PBEsol predicts that orthorhombic NiZnSc<sub>4</sub>Mg<sub>4</sub> [Cmmm] has a volume per atom of 20 Å^3/atom. HSE06 predicts that awaruite (FeNi<sub>3</sub>) (+1.2% isotropic strain within the (001) plane) has a volume per atom of 11 Å^3/atom. Measurements on unstrained FeNi3 (Pm-3m) find a volume of 11.14 Å³/atom (diffraction). r2SCAN predicts that Cu3Sn2S2 [R-3m] has a volume per atom of 18 Å^3/atom. r2SCAN+rVV10 predicts that AlB [R-3m] has a volume per atom of 11 Å^3/atom. BEEF-vdW predicts that AlInWO₆ [P312] has a volume per atom of 11 Å^3/atom. HSE06 predicts that tetragonal SnCdAg<sub>2</sub>Se<sub>4</sub> [I-42m] has a volume per atom of 28 Å^3/atom. r2SCAN gives Ga5PN3Sb [R3m] a volume per atom of 16 Å^3/atom. r2SCAN gives tetragonal Co<sub>3</sub>W [I4/mmm] (remark: doubtful) a volume per atom of 12 Å^3/atom. When Co3W (P63/mmc) is measured, the volume is 11.69 Å³/atom (diffraction). PET-OMAD-S (machine-learned potential) predicts that wolframite-type MgMoO4 [P2/c] has a volume per atom of 11 Å^3/atom. As measured, MgMoO4 (C2/m) has a volume of 13.23 Å³/atom (293 K, diffraction). PBEsol predicts that CaZrHf2O7 [C2] (+1% biaxial strain in the (001) plane) has a volume per atom of 15 Å^3/atom. PBEsol gives rhombohedral ordered ZnSe<sub>0.4</sub>Te<sub>0.6</sub> [R3m] a volume per atom of 26 Å^3/atom. LDA predicts that rhombohedral tungsten(IV) sulfide (pressurized to 3 GPa) has a volume per atom of 16 Å^3/atom. When WS2 (R3m) at ambient pressure is measured, the volume is 17.74 Å³/atom (diffraction).